| Compound | Space group | System | Functional | Remark | Result | expt. |
|---|---|---|---|---|---|---|
| hexagonal close-packed yttrium | - | - | vdW-DF-cx | - | spin moment of Y 0.00 μB | - |
| ZnCo2O4 | Fd-3m | - | revPBE | - | energy of formation -1.06 eV/atom | - |
| monoclinic zirconium oxide | - | - | r2SCANh | - | calculated least direct gap 5.09 eV | smallest direct gap = 5.3 eV (monoclinic, electron energy loss spectroscopy) |
| aluminium bromide | #14 | - | PBE+D3 | - | lattice constant a 7.466 Å; lattice constant b 6.985 Å; lattice constant c 10.138 Å; cell angle β 96.61 degrees | - |
| bismuth zinc oxyborate | #32 | r2SCAN-optimized structure | DD-r2SCANH with spin-orbit coupling | - | calculated least direct gap 4.52 eV | - |
| Pb2Nb2O3(SeO3)4 | C2/c | - | DFT-LDA | - | energy of formation -1.72 eV/atom | - |
| chromium carbonyl | #62 | - | vdW-DF3-opt2 | - | volume 14.6 Å³/atom | volume = 15.90 Å³/atom (diffraction) |
| B1 barium telluride | - | - | AM05 | - | volume 42.6 Å³/atom | volume = 42.62 Å³/atom (diffraction) |
| double perovskite Ca2AlNbO6 | - | - | revPBE+D3 | of the electrons alone, at long wavelengths | refractive index 2.14; birefringence 0.0187 | - |
| LiH | Fm-3m | - | DFT-LDA | - | bulk modulus 41 GPa | bulk modulus = 35.3 GPa (polycrystal, 298 K, isothermal, 6Li isotope, Born-Mayer fit, static compression) |
| CoB | Pnma | - | HSEsol | - | lattice constant a 4.999 Å; lattice constant b 3.040 Å; lattice constant c 3.832 Å | a = 5.243, b = 3.037, c = 3.948 Å (diffraction, on the paper's own axes) |
| rocksalt europium monosulfide | #225 | - | vdW-DF2 | - | longitudinal speed of sound 4.13 km/s; transverse speed of sound 2.51 km/s; Debye temperature 271 K | Debye temperature = 208 K (calorimetric, specific heat) |
| cubic perovskite potassium manganese trifluoride | - | - | HSE06+D3 | - | calculated band gap 5.09 eV | - |
| antimony sulfobromide | #62 | geometry from r2SCAN plus rVV10 nonlocal correlation | G₀W₀@r2SCAN, plus r2SCAN's shift by spin-orbit coupling | - | calculated least direct gap 2.73 eV | band gap = 2.2 eV (single crystal, photoconductivity spectrum) |
| zero-dimensional perovskite tetracesium lead hexabromide | #167 | - | MS2 | - | lattice constant a 13.831 Å; lattice constant c 17.387 Å | a = 13.73, c = 17.32 Å (trigonal, hexagonal setting, powder X-ray diffraction) |
| pyrite-type cobalt diselenide | - | - | RPBE | - | longitudinal speed of sound 4.79 km/s; transverse speed of sound 2.83 km/s; Debye temperature 361 K | Debye temperature = 345 K (calorimetric, low-temperature specific heat) |
| thio-LISICON Li4GeS4 | - | - | HSE | - | lattice constant a 14.031 Å; lattice constant b 7.741 Å; lattice constant c 6.129 Å | a = 14.034, b = 7.755, c = 6.15 Å (diffraction, on the paper's own axes) |
| β-germanium(IV) sulfide | #14 | - | AM05 | it relaxed far from the starting structure | lattice constant a 6.803 Å; lattice constant b 16.420 Å; lattice constant c 17.632 Å; cell angle β 91.69 degrees | a = 6.695, b = 16.037, c = 11.423 Å (monoclinic layered, single crystal, 300 K, single-crystal X-ray diffraction, on the paper's own axes) |
| L12 ZrRh3 | Pm-3m | - | PBE+D3 | - | volume 15.0 Å³/atom | volume = 14.68 Å³/atom (diffraction) |
| Ba3 Ge1 S5 | #62 | - | optB86b-vdW | - | volume 27.2 Å³/atom | volume = 27.49 Å³/atom (296 K, diffraction) |
| spinel Mn ferrite | - | - | r2SCAN+rVV10 | - | net moment 0.71 μB/atom | saturation moment per atom = 0.641 μB (spinel, polycrystal, 4.2 K, quenched from 1150 C) |
| rocksalt cesium fluoride | - | - | PET-MAD (a learned potential that was trained on r2SCAN), at its own relaxed structure and not DFT's | - | volume 27.2 Å³/atom | volume = 27.11 Å³/atom (diffraction) |
| C14 TiCr2 | - | - | DFT-LDA | - | volume 12.6 Å³/atom | volume = 14.05 Å³/atom (diffraction) |
| α-potassium nitrate | - | - | r2SCANh | - | electronic permittivity 2.05 | - |
| Ti2AlC MAX phase | P63/mmc | - | optB88-vdW | - | lattice constant a 3.068 Å; lattice constant c 13.678 Å | a = 3.04, c = 13.6 Å (MAX phase) |
| Cd1 Cs1 Se3 Y1 | #63 | - | rVV10 | - | energy of formation -1.37 eV/atom | - |
| cubic BZO | #221 | - | BLYP | - | lattice constant a 4.270 Å | a = 4.182 Å (cubic perovskite) |
| HoPt3 | Pm-3m | - | vdW-DF3-opt2 | - | volume 16.9 Å³/atom | volume = 16.78 Å³/atom (diffraction) |
| YAG (yttrium aluminum garnet) | - | r2SCAN-optimized structure | r2SCAN with independent particles and G0W0's gap, where absorption reaches 1 per μm | - | calculated optical gap 7.95 eV | band gap = 6.5 eV |
| GdPdBi | F-43m | - | r2SCAN+rVV10 | in its own antiferromagnetic order | net moment 0.00 μB/atom | - |
| B1 rubidium fluoride | - | - | r2SCAN+rVV10 | - | lattice constant a 5.588 Å | a = 5.652 Å (fcc, 298 K) |
| rocksalt lead(II) telluride | - | - | optB86b-vdW | - | isotropic shear modulus 25.8 GPa; isotropic Young's modulus 64.3 GPa; isotropic Poisson's ratio 0.247; elastic constant C11 120 GPa; elastic constant C12 3.5 GPa; elastic constant C13 3.5 GPa | shear modulus = 22 GPa (cubic, polycrystal, 293 K), Young's modulus = 54.1 GPa (300 K, from measured sound speeds, ultrasonic pulse-echo), Poisson's ratio = 0.26, C11 = 107.2 GPa (302 K, ultrasonic pulse-echo), C12 = 7 GPa (single crystal, 300 K) |